{"compound": "iridarsenite (iridium diarsenide)", "space_group": "P2₁/c, no. 14", "method": "BEEF-vdW", "mean atomic volume [Å^3/atom]": 18, "expt.": "volume = 17.34 Å³/atom (diffraction)"}
{"compound": "gallium(III) phosphide", "method": "r2SCAN", "calculated band-gap energy [eV]": 1.9, "expt.": "band gap = 2.24 eV (p-type)"}
{"compound": "spinel mercury chromium selenide", "method": "AM05", "vL [km s⁻¹]": 3.94, "shear-wave speed [km s⁻¹]": 1.92, "Debye temperature [K]": 228, "expt.": "Debye temperature = 540 K (spinel, high temperature range)"}
{"compound": "monoclinic phosphorus pentaselenide", "space_group": "P2₁/c, no. 14", "method": "r2SCAN0", "lattice parameter a [Å]": 7.069, "b-axis length [Å]": 21.341, "lattice parameter c [Å]": 6.046, "β angle [degrees]": 114.46}
{"compound": "skutterudite cobalt triantimonide", "method": "BEEF-vdW", "isotropic shear modulus [GPa]": 54.4, "tensile modulus (isotropic) [GPa]": 132, "Poisson's ratio of a randomly oriented polycrystal": 0.213, "second-order elastic constant C11 [GPa]": 167, "second-order elastic constant C12 [GPa]": 31.5, "second-order elastic constant C13 [GPa]": 31.5, "expt.": "shear modulus = 61 GPa (skutterudite, 298 K, 99% dense), Young's modulus = 148 GPa (skutterudite, 298 K, 99% dense), Poisson's ratio = 0.23 (skutterudite, 298 K, 99% dense)"}
{"compound": "orthorhombic Sr₂SnS₃F₂", "space_group": "Pnma, no. 62", "method": "LDA", "lattice parameter a [Å]": 5.814, "b-axis length [Å]": 18.560, "lattice parameter c [Å]": 5.788, "expt.": "a = 5.936, b = 18.842, c = 5.949 Å (diffraction, on the paper's own axes)"}
{"compound": "double perovskite barium nickel tungstate", "method": "rev-vdW-DF2", "calculated band-gap energy [eV]": 1.5, "expt.": "band gap = 3.2 eV (powder, UV-visible diffuse reflectance)"}
{"compound": "D022 VNi₃", "space_group": "I4/mmm, no. 139", "method": "PBE+D3", "site-resolved spin magnetic moment of V [μB]": 0.00, "site-resolved spin magnetic moment of Ni [μB]": 0.00}
{"compound": "tetragonal gadolinium vanadate", "space_group": "I4₁/amd, no. 141", "method": "r2SCANh", "lattice parameter a [Å]": 7.202, "lattice parameter c [Å]": 6.330, "expt.": "a = 7.211, c = 6.35 Å (zircon type, X-ray diffraction)"}
{"compound": "cubic BaZrO3", "space_group": "Pm-3m", "method": "optB88-vdW", "formation energy [eV atom⁻¹]": -3.6, "expt.": "formation enthalpy = -1780 kJ/mol (298 K, Barin's thermochemical tables)"}
{"compound": "cubic silver orthophosphate", "method": "BLYP", "mean atomic volume [Å^3/atom]": 15, "expt.": "volume = 13.68 Å³/atom (diffraction)"}
{"compound": "cubic iridium triarsenide", "space_group": "Im3̄, no. 204", "method": "optB88-vdW", "isotropic shear modulus [GPa]": 83.3, "tensile modulus (isotropic) [GPa]": 205, "Poisson's ratio of a randomly oriented polycrystal": 0.231, "second-order elastic constant C11 [GPa]": 249, "second-order elastic constant C12 [GPa]": 66.1, "second-order elastic constant C13 [GPa]": 66.1}
{"compound": "chromium germanium carbide MAX phase", "method": "LDA", "site-resolved spin magnetic moment of Cr [μB]": 0.00}
{"compound": "cubic ruthenium manganese germanide (Ru₂MnGe)", "space_group": "Fm3̄m, no. 225", "method": "BEEF-vdW, with its ensemble's spread", "formation energy [eV atom⁻¹]": -0.3}
{"compound": "C15 ZrCo₂", "method": "optB86b-vdW", "total magnetic moment per atom [μ_B/atom]": 0.0}
{"compound": "Cr5B3", "space_group": "I4/mcm", "method": "PBE", "formation energy [eV atom⁻¹]": -0.4, "expt.": "formation enthalpy = -248.9 kJ/mol (tetragonal, 298 K)"}
{"compound": "hcp yttrium", "space_group": "P6₃/mmc, no. 194", "method": "PBEsol", "second-order elastic constant C33 [GPa]": 85.4, "second-order elastic constant C44 [GPa]": 26.0, "second-order elastic constant C66 [GPa]": 26.3, "expt.": "C33 = 76.9 GPa, C44 = 24.31 GPa, C66 = 24.7 GPa (hcp, 300 K)"}
{"compound": "monoclinic magnesium thiogallate", "space_group": "C2/c, no. 15", "method": "HSE06", "ion-clamped dielectric constant": 4.96}
{"compound": "tetragonal Cd₁₂Ge₁₇B₈O₅₈", "space_group": "P4̄, no. 81", "system": "structure from r2SCAN relaxation", "method": "G₀W₀@PBE", "calculated minimum vertical gap between the valence and conduction bands [eV]": 4.37}
{"compound": "ThCr2Si2-type BaPd₂As₂", "method": "MS2", "lattice parameter a [Å]": 4.458, "lattice parameter c [Å]": 10.472, "expt.": "a = 4.486, c = 10.315 Å (high-temperature form, ThCr2Si2 type)"}
{"compound": "wurtzite beryllia", "method": "HSEsol", "mean atomic volume [Å^3/atom]": 7, "expt.": "volume = 6.90 Å³/atom (diffraction)"}
{"compound": "NaCl-type gadolinium mononitride", "method": "HSEsol", "lattice parameter a [Å]": 4.939, "expt.": "a = 4.99 Å (NaCl type)"}
{"compound": "LuFe2O4", "space_group": "R-3m", "method": "AM05", "site-resolved spin magnetic moment of Fe [μB]": 3.29}
{"compound": "scheelite-type calcium tungsten oxide", "system": "geometry: r2SCAN-rVV10", "method": "r2SCAN", "remark": "of the electrons alone, at long wavelengths", "refractive index": 1.91, "linear birefringence": 0.0128, "expt.": "refractive index = 1.918 (scheelite, at 589 nm), size of the birefringence = 0.017 (scheelite, single crystal, natural gem mineral)"}